First-principles data

At the r2SCAN level, TlFeBr3 (Imma) shows a V/N of 28.0 Å^3/atom.
At the r2SCAN+rVV10 level, KNbB2O6 (P1) shows a crystal density of 3.04 g/cc and a cohesion energy of 6.44 eV per atom.
According to r2SCAN, CaY2Be3Si3 (P-62m) has a V/N of 18.0 Å^3/atom.
According to r2SCAN, TaV2B6 (P6/mmm) has a net magnetic moment μ of 0.00 Bohr magnetons per atom.
At the PBE level, VMo4B14 (R-3m) shows an E_f of -0.37 eV per atom.
At the r2SCAN level, Na3TlPb4 (I4122) shows a net magnetic moment μ of 0.00 Bohr magnetons per atom.
At the r2SCAN level, Na2MgC4 (P-4m2) shows a crystal density of 1.35 g/cc and a decomposition energy ΔE_d (compound minus competing phases) of 192 meV per atom.
According to HSE06, chalcopyrite BeGeN2 has a calculated lowest direct bandgap of 4.52 eV. Experimentally, BeGeN2 (Pmc21) has a band gap of 4.9 eV (powder, diffuse reflectance).
According to r2SCAN, BaCaCu8 (P6/mmm) has a V/N of 18.7 Å^3/atom.
At the PBE level, BaLa3O4Cl4 (P4mm) shows a maximum local magnetic moment of 0.21 μB, a μ_0M_s of 0.05 T, a magnitude of the spin polarization at the Fermi level of 98 % and a FM stabilisation energy against the most favourable competing order of 2 meV per magnetic atom.
According to r2SCAN+rVV10, Co3ZrTa2Te4 (P3m1) has a crystal density of 8.16 g/cc, a decomposition energy ΔE_d (compound minus competing phases) of 51 meV per atom and a cohesion energy of 5.23 eV per atom.
At the a learned potential, which relaxed it where DFT didn't level, EuPO3 (C2/m) shows a MLIP-relaxed volume of 17.17 Å^3/atom, an energy of formation from structural optimisation using only a machine-learning force field of -2.936 eV per atom and an energy above hull after MLIP-only relaxation of 161 meV per atom.
According to r2SCAN, Tl2NpF6 (Cmcm) has an E_f of -3.11 eV per atom.
At the r2SCAN level, Cs2PdCl4 (P4/mmm) shows a crystal density of 3.24 g/cc, a decomposition energy ΔE_d (compound minus competing phases) of -45 meV per atom and a cohesion energy of 3.18 eV per atom. Experiment gives it a density of 3.39 g/cm³ (tetragonal).
At the PBE level, NpRhGe (Pnma) shows a crystal density of 12.12 g/cc, a decomposition energy ΔE_d (compound minus competing phases) of -37 meV per atom, a cohesion energy of 5.37 eV per atom and a total density of states (TDOS) at E_F of 1.78 per eV per atom.
According to r2SCAN+U, KSm2NiO5 (Pnma) has a crystal density of 6.31 g/cc and a decomposition energy ΔE_d (compound minus competing phases) of 51 meV per atom.